Simulation summary

We ran PBEsol on B11 TiAu and found that its magnetic moment is 0.00 μB/atom. We ran HSE06 on ordered Cd$_{0.25}$Zn$_{0.75}$S in I$\bar{4}$2m, tetragonal and found that its calculated direct gap E$_g$^dir is 2.99 eV and its calculated band-gap energy (incl. SOC) is 2.97 eV. In the lab, Cd0.25Zn0.75S (alloy, P63mc) shows a band gap of 3.2 eV (film, optical absorption). When CaBi$_2$Se$_4$ in R$\bar{3}$m, rhombohedral is calculated with r²SCAN+rVV10, the calculated minimum vertical gap of the isolated monolayer minus its band gap is 0.28 eV, the ionisation energy of a free-standing layer is 6.31 eV, the work function difference ΔΦ between the two faces of a free-standing layer is 0.00 eV, the calculated E$_g$(monolayer) − E$_g$(bulk) is 0.58 eV and the isolated-layer net areal moment density m/A is 0 μB per nm². When ScZr2N3 in P-3m1 (no spin) is calculated with r2SCAN, the atomic volume is 11.8 Å³/atom.